Na2UF8 [I4/mmm]; r2SCAN+D3(BJ)+SOC; calculated band gap: 3.1 eV
Nb2CSb MAX phase; hybrid DFT (HSE06); calculated band gap: 0.0 eV
PtCuO4 [I4_1md]; DFT (LDA); calculated band gap: 0.0 eV
Fe5Pt4Co [P4/mmm]; HSEsol; calculated band gap: 0.0 eV
CGe8Si3 [P3m1]; hybrid DFT (HSE06); calculated band gap: 0.0 eV
WMn2Ge [P4/mmm]; WC; calculated band gap: 0.0 eV
CsMnSb [P4/nmm]; DD-r2SCANH; calculated band gap: 1.4 eV
La2CoFeSi4 [Amm2]; DFT-PBEsol; calculated band gap: 0.0 eV
Pb3Mg2S5 [I4/mmm]; r2SCAN+rVV10; calculated band gap: 0.9 eV
K3CrO8 [I-42m]; PBEsol+DMFT; calculated band gap: 1.7 eV
WOs3 [Pmmn]; hybrid DFT (HSE06); calculated band gap: 0.0 eV
AlVNb2O8 [Cm], nonmagnetic calculation; TM; calculated band gap: 0.0 eV
RuCuC5N6O [I4mm]; PBEsol+U; calculated band gap: 2.1 eV
LaTiNO2 [I2_12_12_1], +1% (001) biaxial strain; DFT-PBEsol; calculated band gap: 1.3 eV
SiCl3 [R-3]; r2SCAN+D3(BJ); calculated band gap: 5.5 eV
C6H14N8NiO2 [P2_1/c], 2 GPa; hybrid DFT (HSE06); calculated band gap: 2.9 eV
CsGaBr6 [P1]; HSE06@PBE; calculated band gap: 3.4 eV
Pt3AgCu4 [Pmm2], uniaxial strain ∥ [010]: -1%; hybrid DFT (HSE06); calculated band gap: 0.0 eV
Au2Ag2Sn [C2/c]; HSEsol; calculated band gap: 0.0 eV
TaNbO5 [Pm]; GW (G0W0 from PBE); calculated band gap: 3.0 eV
CsEuTe2 [P63/mmc], -1.2% uniaxial strain along [0001]; DFT-PBEsol; calculated band gap: 0.0 eV
CsInBiH [P3m1]; hybrid DFT (HSE06) (remark: doubtful); calculated band gap: 0.5 eV
TaPd [P4/nmm], -1.5% (001) biaxial strain; hybrid DFT (HSE06); calculated band gap: 0.0 eV
La6Al2NO [Fm-3m], -2% biaxial strain in the (110) plane; M11-L; calculated band gap: 0.0 eV
Pb2CoO2Cl2 [I4/mmm]; hybrid DFT (HSE06) (remark: doubtful); calculated band gap: 1.4 eV
SrCu2SiS4 [P-42c], 1.5 GPa; DFT (r2SCAN); calculated band gap: 1.1 eV; vs experiment: SrCu2SiS4 (trigonal) at ambient pressure: band gap = 3.4 eV
Rb4HfSe4 [I-42m], at the lattice parameters of Rb4HfS4; DFT-PBEsol; calculated band gap: 2.3 eV
BaHfN2O8 [P-3]; DFT (r2SCAN); calculated band gap: 4.4 eV
CH4N2Te [P2_12_12], 0.5 GPa; AK13; calculated band gap: 2.6 eV
clinocervantite (SbO2); hybrid DFT (HSE06); calculated band gap: 3.4 eV; vs experiment: SbO2 (Pna21): band gap = 3.26 eV (powder, UV-vis absorption at room temperature)
Cs2LiRhF6 [Fm-3m], at the lattice parameters of Rb2LiRhF6; r2SCANh; calculated band gap: 3.8 eV
CsMgZn3As3 [Pmm2]; DFT-PBEsol; calculated band gap: 0.2 eV